La2GaSi2 (Immm, No. 71) by GGA-PBEsol → density of states within about 0.2 eV of the Fermi level 0.751 states/eV per atom, shear modulus (Hill average) 40.97 GPa, Young's modulus (Hill average) 103.2 GPa, Drude plasma energy (mean over directions) 3.643 eV, resistivity times mean free path, ρλ (mean over directions) 16.64 10⁻¹⁶ Ω m², Poisson's ratio (Hill average) 0.259
Rb2HgSnTe4 (I-42m, No. 121) by GGA-PBEsol → lattice constant a 8.748 Å, lattice constant c 7.363 Å, density 5.898 g/cm³, mean distance to the nearest neighbour 3.021 Å [measured: a = 8.766, c = 7.353 Å (100 K, diffraction)]
AgCuCdSiTe4 (I-4, No. 82), +1% biaxial strain in the (110) plane by HSE → lowest optical phonon at the zone centre (negative if imaginary) 38.27 cm⁻¹
HfZrN2O (I4mm, No. 107), at 12 GPa by GGA-PBEsol → lowest optical phonon at the zone centre (negative if imaginary) 100.6 cm⁻¹
SbGaF6 (R-3, No. 148) by GGA-PBEsol → formation energy -2.43 eV/atom
hexagonal Li3P (P6_3/mmc, No. 194) by GGA-PBEsol (remark: doubtful) → lattice constant c 7.505 Å, mean distance to the nearest neighbour 2.458 Å [measured: a = 4.273, c = 7.595 Å (Na3As type)]
RbHS (Cmcm, No. 63), +2% biaxial strain in the (001) plane by HSE → computed smallest direct gap 4.184 eV
delafossite LaCuO2, +2.4% biaxial strain in the (0001) plane by PET-OMAD-S (machine-learned potential) → lowest optical phonon at the zone centre (negative if imaginary) 71.53 cm⁻¹
BaNiIn (P63/mmc) by r2SCAN+rVV10 → volume 28.2 Å³/atom
MgTaIr2 (Fm-3m) by SG4 → computed band gap 0.00 eV
NaAg3HfS4 (P-43m, No. 215) by r²SCAN → volume 25.3 Å³/atom
Ca2SeH2 (P-3m1, No. 164) by optB88-vdW → volume 18.6 Å³/atom